Simulation summary

We ran DFT-r2SCAN on chalcopyrite ZnSiSb2 ((100) in-plane biaxial strain of +1%) and found that its volume is 27.8 Å³ per atom.
We ran TM on tetragonal intermetallic MgIr2Ga [P4/mmm] and found that its volume is 13.9 Å³ per atom.
We ran DFT (LDA) on Heusler VRu2Si (remark: not the ground state) and found that its volume is 12.4 Å³ per atom.
We ran SCAN on cubic intermetallic NbCo2Cu [Fm-3m] ((001) in-plane biaxial strain of -0.75%) and found that its volume is 12.0 Å³ per atom.
When CaNiAsN [P4/nmm] is calculated with HSE03, the volume is 14.7 Å³ per atom.
When ZnTe [P6422] (-2.4% biaxial strain in the (11-20) plane) is calculated with DFT-PBEsol, the volume is 24.5 Å³ per atom. In experiments on unstrained ZnTe (F-43m), the volume is 28.22 Å³/atom (diffraction).
We ran SOGGA11 on CsCl-type RhGa and found that its volume is 14.1 Å³ per atom. Experiment gives it a volume of 13.55 Å³/atom (diffraction).
We ran CHGNet 0.3.0 (machine-learned potential) on PbSnO3 [C2/m] and found that its volume is 15.5 Å³ per atom. As measured, PbSnO3 (Fd-3m) has a volume of 15.39 Å³/atom (diffraction).
When WRu [Cmmm] is calculated with DFT-r2SCAN, the volume is 14.8 Å³ per atom.
We ran DFT-PBEsol on TiTa4Mo [C2/m] and found that its volume is 17.0 Å³ per atom.
When VMoN2 [P312] is calculated with TPSS, the volume is 9.4 Å³ per atom.
When orthorhombic cesium rubidium gold bromide CsRb3AuBr3 [Amm2] is calculated with BEEF-vdW, the volume is 47.2 Å³ per atom.
When rhombohedral magnesium lanthanum niobium oxide Mg2LaNbO6 [R3] is calculated with DFT-HSE06, the volume is 12.0 Å³ per atom.
When monoclinic Li2PbGeS3Se [Cm] ((010) in-plane biaxial strain of -1%) is calculated with DFT (LDA), the volume is 20.3 Å³ per atom.
When monoclinic magnesium tin oxide MgSnO3 [C2/m] is calculated with DFT-r2SCAN, the volume is 11.8 Å³ per atom.
When La2YAlN [P4/mmm] is calculated with DFT (LDA), the volume is 23.5 Å³ per atom.
We ran DFT-r2SCAN on BaSeI [Immm] and found that its volume is 41.6 Å³ per atom.
We ran r2SCAN+D3(BJ) on rhombohedral LuAgSSe [R-3m] and found that its volume is 22.0 Å³ per atom.
When alpha-Bi2SeO5 ((100) in-plane biaxial strain of -0.8%) is calculated with r2SCAN+D3(BJ), the volume is 15.7 Å³ per atom. In the lab, unstrained Bi2SeO5 (Aem2) shows a volume of 15.91 Å³/atom (293 K, diffraction).
We ran PET-MAD-S 1.6 (machine-learned potential) on NbSi3CGe3 [Pmm2] and found that its volume is 19.0 Å³ per atom.
We ran r2SCAN+SOC on orthorhombic tantalum tungsten germanide TaW2Ge6 [C222] and found that its volume is 15.4 Å³ per atom.
When tetragonal intermetallic TaCdAg [P4/nmm] is calculated with DFT-r2SCAN, the volume is 18.3 Å³ per atom.
We ran DFT-r2SCAN on rhombohedral palladium tin telluride PdSnTe2 [R-3m] and found that its volume is 25.5 Å³ per atom.
We ran DFT-PBEsol on BaMnNiSb2 [F222] and found that its volume is 23.2 Å³ per atom.